Calculated properties

crystal & space group & case & theory & cell volume per atom [A^3/atom] & measured \\
\hline
IrCuAl2 & P4/mmm & - & DFT (PBEsol) & 13.1 & - \\
Cu1 Ga1 S2 & P3m1, trigonal & - & DFT (PBEsol) & 16.7 & Cu1 Ga1 S2 (I-42d): volume 18.72 Å³/atom (diffraction) \\
La1 Pb3 & Pm-3m, cubic & - & WC & 29.6 & volume 29.52 Å³/atom (diffraction) \\
B2 cesium iodide & - & - & r2SCAN meta-GGA & 49.1 & volume 47.62 Å³/atom (diffraction) \\
ScInN2 & P3m1 & -3% biaxial strain in the (0001) plane & PET-MAD-S 1.6 (machine-learned potential) & 14.6 & - \\
silver (Ag) & - & - & r2SCAN meta-GGA & 17.3 & volume 17.05 Å³/atom (293 K, diffraction) \\
wurtzite silver bromide & - & - & DFT (PBEsol) & 28.9 & AgBr (Fm-3m): volume 24.07 Å³/atom (diffraction) \\
hexagonal cadmium telluride & - & - & Stillinger-Weber (force field) & 34.0 & CdTe (F-43m): volume 34.01 Å³/atom (diffraction) \\
zinc oxide (ZnO) & - & at 8 GPa & DFT (PBE) & 11.7 & ZnO (P63mc) at ambient pressure: volume 11.90 Å³/atom (293 K, diffraction) \\
Nb1 Pd2 & Immm, orthorhombic & - & DFT-LDA & 14.9 & - \\
Bi2 Mg2 Sr1 & P-3m1, trigonal & - & DFT (PBEsol) & 31.4 & - \\
2H-zinc sulfide & - & -3% uniaxial strain along [0001] & DFT (PBEsol) & 19.0 & unstrained ZnS (P63mc): volume 19.81 Å³/atom (diffraction) \\
aluminum antimonide (AlSb) & - & at 1 GPa & PBE+SOC & 29.7 & AlSb (F-43m) at ambient pressure: volume 28.86 Å³/atom (diffraction) \\
cubic perovskite CsHgF3 & Pm-3m, cubic & at 5 GPa & DFT (PBEsol) & 17.8 & CsHgF3 (Pm-3m) at ambient pressure: volume 19.09 Å³/atom (diffraction) \\
KLaS2 & R-3m & - & DFT-LDA & 27.1 & volume 28.79 Å³/atom (300 K, diffraction) \\
hcp magnesium & P63/mmc, hexagonal & - & r2SCAN meta-GGA & 22.4 & volume 23.24 Å³/atom (diffraction) \\
Nb3 Sb1 & Pm-3n, cubic & at 3 GPa & MACE-MPA-0 (machine-learned potential) & 18.5 & Nb3 Sb1 (Pm-3n) at ambient pressure: volume 18.24 Å³/atom (diffraction) \\
Si5 Sn1 & I-4m2, tetragonal & - & PET-MAD-S 1.6 (machine-learned potential) & 22.3 & - \\
strontium nitride chloride (Sr2NCl) & R-3m, rhombohedral & - & PET-OMAD-S (machine-learned potential) & 22.3 & volume 22.81 Å³/atom (diffraction) \\
Sn1 Ti2 & P63/mmc, hexagonal & - & PET-OMAD-S (machine-learned potential) & 17.7 & volume 17.81 Å³/atom (diffraction) \\
alpha-NbPd3 & - & - & PBE+rVV10L & 15.4 & volume 15.01 Å³/atom (diffraction) \\
Hf2 N3 Ti1 & P-3m1, trigonal & - & vdW-DF-cx & 10.8 & - \\
zinc-blende CdSe & F-43m & - & vdW-DF-cx & 28.8 & CdSe (P63mc): volume 28.05 Å³/atom (diffraction) \\
alpha-tin & Fd-3m, cubic & -1.5% biaxial strain in the (001) plane & GFN1-xTB (tight binding) & 34.1 & unstrained Sn (Fd-3m): volume 34.19 Å³/atom (diffraction) \\
calcium hexaboride (CaB6) & Pm-3m, cubic & - & r2SCAN meta-GGA & 10.1 & volume 10.17 Å³/atom (diffraction) \\
C3 Hf1 Mo1 W1 & P3m1, trigonal & - & PET-OMAD-S (machine-learned potential) & 10.8 & - \\
C2 Hf1 Nb1 & P4/mmm, tetragonal & - & r2SCAN meta-GGA & 11.8 & - \\
Re & Fm-3m & - & rVV10 & 15.4 & Re (P63/mmc): volume 14.71 Å³/atom (diffraction) \\
lithium tantalate (LiTaO3) & P6322, hexagonal & - & PET-OMAD-S (machine-learned potential) & 9.8 & LiTaO3 (R3c): volume 10.56 Å³/atom (diffraction) \\
Ti2CN & R-3m & - & DFT (PBEsol) & 9.6 & - \\
Li3Au & Fm-3m & +1.5% uniaxial strain along [001] & PET-OMAD-S (machine-learned potential) & 15.0 & unstrained Li3Au (Fm-3m): volume 15.64 Å³/atom (diffraction) \\
In2 N4 Sc1 Y1 & R3m, rhombohedral & - & DFT (PBEsol) & 12.6 & - \\